Ni20B6Sn3 (Fm-3m): calculated and measured properties

Lattice constant a: calculated: DFT (PBE) 10.67 Å; DFT (r2SCAN) 10.59 Å | lab: 10.598 Å (diffraction)
Volume: calculated: DFT (PBEsol) 10.14 Å³/atom; PET-OMat-S (machine-learned potential) 10.47 Å³/atom; DFT (r2SCAN) 10.21 Å³/atom; DFT (PBE) 10.46 Å³/atom | lab: 10.26 Å³/atom (diffraction)